DFT results

Q: What does MACE-MPA-0 (machine-learned potential) give for hexagonal Ti₆CoNi [P6̄m2]?
A: The lowest zone-center optical phonon frequency (negative if imaginary) is 24.48 cm^-1.

Q: What does GW (G0W0@r2SCAN) give for scheelite-type barium tungsten oxide [I4₁/a]?
A: The calculated minimum direct band gap is 7.283 eV.

Task: estimate the DFT (PBEsol) result for orthorhombic TaCu₂ [Immm].
Answer: cell volume per atom 13.5 Å3/atom

Task: estimate the DFT (r2SCAN) result for PbSnZn2Te4 [R3m].
Answer: density of states within about 0.2 eV of the Fermi energy 0.143 states/eV per atom

Q: What does HSE06@PBE give for monoclinic WSSe [Pm] (uniaxial [001] strain of +1.5%)?
A: The calculated minimum direct band gap is 1.713 eV.
As measured, WSSe (alloy, P63/mmc) has an optical gap of 1.77 eV (1 layer, micro-photoluminescence peak).

Task: estimate the DFT (r2SCAN) result for orthorhombic SrMg₂Cu [Cmcm].
Answer: formation energy from the elements -0.09 eV atom⁻¹

Task: estimate the PET-MAD-S 1.6 (machine-learned potential) result for orthorhombic HfV₂C₂ [Immm].
Answer: formation energy from the elements -0.76 eV atom⁻¹

Q: What does HSE06+D3 give for monoclinic C₇H₈As₂O₂ [Cc] (remark: doubtful)?
A: The harmonic mean of the directional hole effective masses is 2.900 mₑ.

Task: estimate the SevenNet-0 (machine-learned potential) result for tetragonal MoPt₃ [I4/mmm].
Answer: formation energy from the elements -0.33 eV atom⁻¹

Q: What does DFT (r2SCAN) give for trigonal InScN₂ [P3m1]?
A: The ΔE relative to the P3̄m1 ordered structure (50% unlike pairs) is 3.054 meV/atom.

Q: What does DFT (PBEsol) give for CaYLi2Pb2 [P-3m1]?
A: The cell volume per atom is 24.3 Å3/atom.

Q: What does PBEsol+DMFT give for monoclinic Ca₂RuBiO₆ [C2/m]?
A: The largest paramagnetic-state d-shell local moment at long times is 2.438 Bohr magnetons and the largest instantaneous d-shell magnetic moment is 2.740 Bohr magnetons.